crystal & space group & system & lab value & functional & remark & result \\
\hline
intermetallic Zn₄Al & No. 12 & - & - & r²SCAN-L & - & N(E) within ~0.4 eV of E_F 0.300 states/eV per atom \\
TaRuCoGa & F-43m & (110) surface, 8.5 Å film & - & DFT-r2SCAN & doubtful & γ_surf 2.4 J m⁻² \\
gallium aluminum phosphide GaAl₇P₈ & No. 156 & neutral Al antisite on the Ga site (AlGa), 64-atom cell & - & DFT-HSE06 & - & calculated largest energy gap near the Fermi level 2.491 eV; calculated E_gap (HOMO-LUMO) 2.491 eV \\
AlSeTe₅Zn₅ & No. 39 & middle pair & - & DFT-r2SCAN & - & shortest Al–Al distance 5.966 Å \\
scandium nickel borocarbide (ScNi₂B₂C) & No. 139 & (100) face, 5.0 Å film & - & vdW-DF3-opt2 & doubtful: it includes the strain energy of another functional's geometry & γ_surf 2.6 J m⁻² \\
Co2PtNi2Al5 & P4/mmm & (101) surface, 5.5 Å film & - & DFT-HSE06 & - & net spin moment 0.4 μB per atom \\
S₇SeTaW₃ & No. 6 & substitutional Cl impurity at the S site (ClS) (site 5 of 7), 1 in 28 & - & HSE06+D3(BJ) & - & N(E) within ~0.4 eV of E_F 0.147 states/eV per atom \\
intermetallic RhSn & No. 194 & - & RhSn (P213): volume 16.92 Å³/atom (diffraction) & DFT-PBEsol & - & atomic volume 19 Å³/atom \\
intermetallic MgScNi & No. 189 & (101̄0) face, 6.1 Å film & - & r²SCAN+rVV10 & - & WF 3.4 eV \\
YTaN2O & Pmc21 & (110) surface, 12.5 Å film & - & DFT-HSE06 & - & avg. NN distance r_NN 2.009 Å; distance between the top and bottom atomic planes of the slab 13.14 Å; separation of the closest pair of atoms 1.863 Å \\
ScPd2Ga & Fm-3m & (110) surface, 20.0 Å film & - & DFT (LDA) & - & N(E) within ~0.2 eV of E_F 0.537 states/eV per atom \\
Al₃GaGe₄O₁₄ & No. 1 & - & - & DFT-r2SCAN & - & crystallographic density D_x 4.316 g/cc; avg. NN distance r_NN 1.746 Å; length of lattice vector a 5.284 Å; cell parameter along the b axis 5.325 Å; unit-cell parameter c 9.763 Å; average nearest-neighbor distance around Al (CN = 5) 1.845 Å \\
Mo5Ir4Ni & P4/mmm & (101) surface, 10.8 Å film & - & HISS & - & N(E) within ~0.2 eV of E_F 0.557 states/eV per atom \\
Ga4As3Sb & C2221 & S substituting for As (site 1 of 2), 1 in 12 & - & DFT-r2SCAN & - & length of lattice vector a 11.61 Å; cell parameter along the b axis 11.58 Å; unit-cell parameter c 5.791 Å; avg. dopant–NN distance (4 neighbors) 2.505 Å; lattice volume change on a per-atom basis 0.587 % \\
Sr2CaZn9 & C2/m & - & - & DFT-PBEsol & doubtful: it relaxed to a cell whose proportions differ from the given one's by over 8% & bulk modulus 54 GPa \\
K2AsPH2 & P1 & - & - & DFT-PBEsol & - & atomic volume 25 Å³/atom \\
titanium zinc silicide Ti₂Zn₅Si & No. 55 & (100) face, 5.5 Å film & - & rev-vdW-DF2 & doubtful: it includes the strain energy of another functional's geometry & γ_surf 1.9 J m⁻² \\
orthorhombic ZnCdSSe & Pmm2 & boron on the zinc site (site 2 of 3), sublattice concentration 1/6 & - & DFT-PBEsol & - & calculated E_gap (HOMO-LUMO) 0.000 eV \\
Cr3Mn3O8 & C2/m & V substituting for Cr (site 1 of 2), 1 in 6 & - & DFT-PBEsol & not the ground state; doubtful: the moment doesn't fit the electron count, so bands are partly filled on this k-mesh & calculated E_gap (HOMO-LUMO) 0.000 eV \\
Pb4S2SeTe & R-3m & - & - & r²SCAN+rVV10 & doubtful & hole effective mass m_h* harmonically averaged over directions 0.129 m₀ \\
PtZn3 & Pmmn & Co substituting for Pt, 1 in 8 & - & DFT-HSE06 & - & ΔE_sub 2.6 eV \\
1T-platinum(IV) selenide & - & 2D form, 4 layers & - & LDA+SOC & - & N(E) within ~0.2 eV of E_F 0.255 states/eV per atom \\
intermetallic ZrNiCuAl & No. 187 & (112̄0) face, 8.3 Å film & - & DFT-r2SCAN & - & γ_surf 2.1 J m⁻² \\
intermetallic Pd₂Au₃Sn₂ & No. 12 & (100) face, 4.6 Å film & - & DFT-r2SCAN & - & avg. NN distance r_NN 2.715 Å; distance between the top and bottom atomic planes of the slab 3.261 Å; separation of the closest pair of atoms 2.700 Å \\
CsRbAgSb & P21/m & neutral Rb vacancy, 32-atom cell & - & DFT-HSE06 & - & calculated largest energy gap near the Fermi level 1.523 eV; calculated E_gap (HOMO-LUMO) 0.000 eV; total magnetic moment per cell 1 Bohr magnetons; largest on-site spin moment 0.173 Bohr magnetons \\
intermetallic Fe₃Pt & No. 223 & - & Fe3Pt (Pm-3m): ordered moment 2.7 μB (for Fe) & TASK & - & N(E) within ~0.4 eV of E_F 0.482 states/eV per atom; spin polarisation near the Fermi level -48.27 %; largest on-site spin moment 3.142 Bohr magnetons \\
scandium hafnium zirconium nitride Sc₃Hf₂ZrN₆ & No. 12 & - & - & r²SCAN+SOC & doubtful: it includes the strain energy of another functional's geometry & formation energy per atom -2.1 eV atom⁻¹ \\
intermetallic Zr₂MnZn & No. 123 & - & - & DFT-r2SCAN & - & N(E) within ~0.4 eV of E_F 0.818 states/eV per atom \\
barium lanthanum oxide BaLa₂O₂ & No. 139 & (101) face, 12.2 Å film & - & DFT-PBEsol & - & γ_surf 0.6 J m⁻² \\
gallium aluminum telluride GaAl₂Te₃ & No. 12 & substitutional Cd impurity at the Al site (CdAl) (next to 1 Al and 3 Te), 1 in 12 & - & rVV10 & - & ΔE_sub 0.7 eV \\
intermetallic YScRhNi & No. 216 & substitutional Ti impurity at the Sc site (TiSc), 1 in 8 & - & SevenNet-0 (machine-learned potential) & - & ΔE_sub 0.4 eV \\
K₂Na₂SSe & No. 99 & neutral vacant S site (VS), 48-atom cell & - & DFT-HSE06 & doubtful: the result may have an error that comes from the set-up or the analysis & average outward movement of the atoms coordinating the defect site 0.006 Å \\